Computed values

compound  system  measured  functional  calculated lowest direct band-gap energy E_dir [eV]  directional harmonic mean hole mass ⟨1/m_h*⟩⁻¹ [m0]
brannerite-type V2ZnO6  -1% strain applied along the [001] axis  unstrained V2ZnO6 (C2/m): smallest direct gap 2.6 eV (powder, diffuse reflectance)  HSE06  3.643  1.202